La2CoNi in R3m by CHGNet 0.3.0 (machine-learned potential) (remark: doubtful: it relaxed to a cell whose proportions differ from the given one's by over 8%) -> volume 25.5 Å³/atom
ZrTiN2 in Cm by GGA-PBEsol -> density of states within about 0.4 eV of the Fermi level 0.379 states/eV per atom, energy relative to the C2/m order 9.415 meV/atom
monoclinic Sn$_2$HfGeSi$_2$N$_8$ in Pm, +0.8% biaxial strain in the (001) plane by LDA (remark: doubtful) -> hole mass (harmonic mean over directions) 1.376 m_e
Ti2CuAl in P4/mmm, +1% biaxial strain in the (001) plane by r²SCAN -> lattice constant a 2.845 Å, lattice constant c 15.01 Å, density 5.092 g/cm³, mean distance to the nearest neighbour 2.732 Å, shortest distance from Cu to its first shell of neighbours 2.673 Å, longest distance from Cu to its first shell of neighbours 2.845 Å
InBSb2 in R3m, at 3 GPa by WC -> calculated band gap 0.00 eV
WOsP4 in Cm by r²SCAN -> density of states within about 0.2 eV of the Fermi level 0.144 states/eV per atom
2H-plumbous iodide, -3.6% biaxial strain in the (0001) plane, other dimensions held by PBE+D3(BJ) -> lowest optical phonon at the zone centre (negative if imaginary) 68.08 cm⁻¹, mean electronic relative permittivity 6.897, long-wavelength refractive index (mean over directions) 2.626 [expt.: unstrained PbI2 (P-3m1): electronic permittivity 5.9 (along c, infrared reflectivity), refractive index 2.7]
monoclinic Sn$_2$Ge$_2$SeTe$_3$ in Cm, -1.5% uniaxial strain along [001] by GGA-PBE -> energy relative to the unstrained cell 0.720 meV/atom, uniaxial stress, positive in tension -0.484 GPa
BAlSb2 in R3m, -1% biaxial strain in the (0001) plane by r²SCAN -> volume 23.4 Å³/atom
α-quartz silicon(IV) oxide, +3% uniaxial strain along [1-100] by HSE06 -> calculated smallest direct gap 7.785 eV [expt.: unstrained SiO2 (P42/mnm): optical gap 8.75 eV (single crystal, 290 K, optical absorption threshold)]
w-boron nitride, +1% biaxial strain in the (10-10) plane by GGA-PBEsol (remark: without LO-TO splitting) -> highest zone-center phonon 1103 cm-1 [expt.: unstrained BN (hexagonal, AA' stacking, P63/mmc): highest zone-centre phonon 1366 cm⁻¹ (Raman spectroscopy)]
rhombohedral LiICl$_2$ in R$\bar{3}$m by LDA (remark: doubtful) -> lowest optical phonon at the zone centre (negative if imaginary) -146.1 cm⁻¹
trigonal Hf$_2$Pt$_2$SSe$_7$ in P3m1 by PBE+D3(BJ) -> density of states within about 0.4 eV of the Fermi level 0.153 states/eV per atom
W2Te in P-3m1 by GGA-PBE -> density of states within about 0.2 eV of the Fermi level 0.853 states/eV per atom
cubic Ba$_3$PbO in Pm$\bar{3}$m, on the lattice of Sr3PbO by GGA-PBEsol -> Poisson's ratio (Hill average) 0.293, longitudinal speed of sound in a polycrystal 4.195 km/s, transverse speed of sound in a polycrystal 2.271 km/s, elastic Debye temperature 251.9 K
MoSSe, sheet by optB88-vdW (remark: doubtful) -> ionization potential 5.44 eV
orthorhombic Co$_2$TiO$_5$ in Cmcm by PBE+U -> formation energy -2.04 eV/atom
MgSiO3 in R3c, -2.4% uniaxial strain along [1-100] by HSE06@PBE -> calculated band gap 7.58 eV [expt.: unstrained MgSiO3 (enstatite, Pbca): band gap 8.8 eV (300 K, normal-incidence specular reflectance)]
chalcopyrite silver aluminum ditelluride, +0.8% biaxial strain in the (001) plane by GGA-PBE (remark: without LO-TO splitting) -> highest zone-center phonon 299 cm-1
ScNb2AsS4 in P-3m1 by GGA-PBE -> calculated band gap 0.00 eV
trigonal Ta$_4$Pb$_4$C$_5$Ge$_3$ in P3m1 by rev-vdW-DF2 -> volume 19.8 Å³/atom
monoclinic Nb$_8$As$_3$P$_5$ in Cm, +3% biaxial strain in the (001) plane by r²SCAN+rVV10 (remark: doubtful: the average over energy may be far from the value at the Fermi level itself, and can even change the other way) -> density of states within about 0.4 eV of the Fermi level 0.261 states/eV per atom
monoclinic ScCu$_2$AlO$_4$ in P2/m by GGA-PBE (remark: without LO-TO splitting) -> highest zone-center phonon 693 cm-1
pyrochlore yttrium digermanate in Fd$\bar{3}$m, +2.4% uniaxial strain along [111] by r²SCAN -> volume 11.2 Å³/atom [expt.: unstrained Y2Ge2O7 (P41212): volume 13.02 Å³/atom (diffraction)]
orthorhombic WSnSe$_4$ in Pmn2$_1$ by rev-vdW-DF2 -> formation energy -0.28 eV/atom
FeB in Cmcm by LDA -> calculated band gap 0.00 eV [expt.: FeB (Pnma): band gap 0 eV (a metal, no gap)]
tetragonal Al$_5$PAs$_4$ in I$\bar{4}$, -4.5% biaxial strain in the (001) plane, other dimensions held by GFN1-xTB (tight binding) -> energy relative to the unstrained cell 46.19 meV/atom, mean in-plane stress, positive in tension -8.554 GPa
orthorhombic GeSi$_3$ in Fmm2 by GFN1-xTB (tight binding) (remark: without LO-TO splitting) -> highest zone-center phonon 448 cm-1 [expt.: Si0.75Ge0.25 (diamond-type random alloy, Fd-3m): highest zone-centre phonon 502 cm⁻¹ (film, 300 K, Raman scattering)]
18R-zinc monosulfide, -0.5% uniaxial strain along [0001] by PET-MAD-S 1.6 (machine-learned potential) -> volume 19.5 Å³/atom [expt.: unstrained ZnS (8-layer polytype, P63mc): volume 19.71 Å³/atom (diffraction)]
monoclinic SiPS$_3$ in Pc by rVV10 -> hole mass (harmonic mean over directions) 1.324 m_e
K2MnF4 in I4/mmm by SevenNet-0 (machine-learned potential) -> volume 17.3 Å³/atom
orthorhombic AlB$_3$P$_4$ in Imm2 by PET-MAD-S 1.6 (machine-learned potential) (remark: doubtful: it includes the strain energy of another functional's geometry) -> formation energy 0.15 eV/atom